{"compound": "Fe2Co", "space_group": "P-3m1", "system": "-1.5% biaxial strain in the (0001) plane", "method": "EAM (force field)", "lowest zone-center optical phonon frequency (negative if imaginary) [1/cm]": 152.8}
{"compound": "InGa3N3As", "space_group": "P3m1", "method": "WC", "remark": "doubtful: it includes the strain energy of another functional's geometry", "enthalpy of formation [eV atom⁻¹]": -0.1}
{"compound": "Al2Se4Te", "space_group": "I4/m", "method": "DD-RSH-CAM", "theoretical minimum direct energy gap [eV]": 2.764}
{"compound": "Pt2PdZn4", "space_group": "I4/mmm", "method": "DFT-LDA", "cell volume per atom [Å³ per atom]": 15}
{"compound": "Ba3O9Y4", "space_group": "R3", "method": "GW (G₀W₀@r2SCAN)", "theoretical band-gap energy [eV]": 5.0, "experimental value": "band gap = 5.59 eV (powder, diffuse reflectance)"}
{"compound": "AgAuPt2", "space_group": "P2/m", "system": "+2% equibiaxial strain in (001)", "method": "PET-MAD-S 1.6 (machine-learned potential)", "lowest zone-center optical phonon frequency (negative if imaginary) [1/cm]": 72.12}
{"compound": "ordered Hf0.5Zr0.5Ti4Mn", "space_group": "P-1", "method": "r2SCAN meta-GGA", "ρ [g/cc]": 6.312, "nearest-neighbor distance averaged over all atoms [angstrom]": 2.550, "unit cell dimension a [angstrom]": 5.302, "unit-cell edge length b [angstrom]": 5.485, "lattice constant c [angstrom]": 7.116, "Zr–neighbour distance averaged over the 14 closest atoms [angstrom]": 3.015}
{"compound": "ordered AlTlS0.5Se1.5", "space_group": "P3m1", "method": "r2SCAN meta-GGA", "enthalpy of formation [eV atom⁻¹]": -0.8}
{"compound": "ordered CsMg0.5Cd0.5P", "space_group": "P-4m2", "method": "DFT (PBEsol)", "theoretical band-gap energy [eV]": 0.8}
{"compound": "ordered Al0.25In0.75S2", "space_group": "Cm", "method": "optPBE-vdW", "remark": "doubtful: it includes the strain energy of another functional's geometry", "enthalpy of formation [eV atom⁻¹]": -0.6}
{"compound": "Sr3V2O8 (strontium orthovanadate)", "space_group": "R-3m", "system": "-1.2% equibiaxial strain in (0001)", "method": "r2SCAN meta-GGA", "E(ε) − E(0) [meV/atom]": 1.813, "mean in-plane stress (negative in compression) [GPa]": -1.757}
{"compound": "CaZr2Ir2", "space_group": "I4/mmm", "system": "+3% biaxial strain in the (001) plane, other dimensions held", "method": "PET-OMAD-S (machine-learned potential)", "remark": "without LO-TO splitting", "ω_max(Γ) [1/cm]": 221}
{"compound": "AgHfMg4", "space_group": "P4/mmm", "method": "DFT-LDA", "density of states within about 0.2 eV of the Fermi energy [states/eV per atom]": 0.570}
{"compound": "Ag2NaSe2Tl", "space_group": "P-3m1", "method": "SCAN", "remark": "doubtful: it includes the strain energy of another functional's geometry", "enthalpy of formation [eV atom⁻¹]": -0.5}
{"compound": "Bi2Mn2Sr", "space_group": "I4/mmm", "system": "at p = 0.5 GPa", "method": "DFT (PBEsol)", "remark": "without LO-TO splitting", "ω_max(Γ) [1/cm]": 197}
{"compound": "CoLa3Sn", "space_group": "Pm-3m", "system": "+1.6% equibiaxial strain in (111)", "method": "r2SCAN meta-GGA", "density of states within about 0.2 eV of the Fermi energy [states/eV per atom]": 0.683, "E(ε) − E(0) [meV/atom]": 5.050, "mean in-plane stress (negative in compression) [GPa]": 1.662}
{"compound": "AsCa4ClSe2", "space_group": "I4/mmm", "system": "using the Ca4AsS2Cl cell parameters", "method": "DD-r2SCANH", "theoretical band-gap energy [eV]": 2.4}
{"compound": "stibnite Sb2S3", "space_group": "Pnma", "system": "+3% biaxial strain in the (001) plane", "method": "r2SCAN+D3(BJ)", "lowest zone-center optical phonon frequency (negative if imaginary) [1/cm]": 14.91}
{"compound": "KTaF6 (potassium hexafluorotantalate(V))", "space_group": "Fm-3m", "method": "DFT (PBEsol)", "remark": "doubtful", "m_e* [m_0]": 7.39}
{"compound": "Hf2SnS4Se2", "space_group": "Cm", "method": "r2SCAN+rVV10", "m_e* [m_0]": 0.49}
{"compound": "ordered Sn0.75Ge0.25O2", "space_group": "P-4m2", "system": "+2% equibiaxial strain in (110)", "method": "N12", "ε_∞ (isotropic average)": 4.099, "n_avg (long-wavelength limit, mean over directions)": 2.025}
{"compound": "Ta4GaGeC2", "space_group": "P-6m2", "method": "DFT (PBEsol)", "cell volume per atom [Å³ per atom]": 14}
{"compound": "Cu3GeSr2", "space_group": "R-3m", "system": "using the Sr2Pd3Ge cell parameters", "method": "vdW-DF-cx", "theoretical band-gap energy [eV]": 0.0}
{"compound": "InGa4AlNSb5", "space_group": "Cm", "method": "rev-vdW-DF2", "theoretical band-gap energy [eV]": 0.0}
{"compound": "AuBa2P", "space_group": "Fm-3m", "system": "-1.5% equibiaxial strain in (111)", "method": "r2SCAN meta-GGA", "remark": "without LO-TO splitting", "ω_max(Γ) [1/cm]": 152}
{"compound": "AlCsSSe", "space_group": "Ama2", "method": "DFT-LDA", "cell volume per atom [Å³ per atom]": 33}
{"compound": "Ti3MoN4", "space_group": "P-6m2", "method": "DFT (PBEsol)", "bulk elastic modulus [GPa]": 306}
{"compound": "GaIn2P3", "space_group": "P3m1", "system": "-1.5% equibiaxial strain in (0001)", "method": "DFT (PBEsol)", "cell volume per atom [Å³ per atom]": 23}
{"compound": "B2GeMgO6", "space_group": "R-3", "method": "DFT (PBEsol)", "elastic stiffness constant C13 [GPa]": 72.75, "elastic stiffness constant C33 [GPa]": 223.1, "elastic stiffness constant C44 [GPa]": 72.18, "Voigt-Reuss-Hill Poisson ratio ν_VRH": 0.243, "polycrystalline longitudinal elastic wave velocity v_l [km/s]": 8.509, "transverse sound velocity v_t of the polycrystalline aggregate [km/s]": 4.958}
{"compound": "CSbTa2", "space_group": "P6_3/mmc", "method": "SevenNet-0 (machine-learned potential)", "arithmetic mean of the Voigt and Reuss shear moduli [GPa]": 41.35, "Young's modulus (Voigt–Reuss–Hill average) [GPa]": 114.2, "elastic stiffness constant C11 [GPa]": 245.1, "elastic stiffness constant C12 [GPa]": 148.6, "elastic stiffness constant C13 [GPa]": 120.7, "elastic stiffness constant C33 [GPa]": 191.5}
{"compound": "Bi3SbSe2Te4", "space_group": "R3m", "method": "r2SCAN+D3(BJ)-ATM", "remark": "doubtful: it includes the strain energy of another functional's geometry", "enthalpy of formation [eV atom⁻¹]": -0.3}
{"compound": "MgNi2P2Y", "space_group": "P-3m1", "method": "DFT (PBEsol)", "density of states within about 0.2 eV of the Fermi energy [states/eV per atom]": 0.424, "arithmetic mean of the Voigt and Reuss shear moduli [GPa]": 51.07, "Young's modulus (Voigt–Reuss–Hill average) [GPa]": 132.1, "elastic stiffness constant C11 [GPa]": 257.0, "elastic stiffness constant C12 [GPa]": 117.1, "elastic stiffness constant C13 [GPa]": 70.43}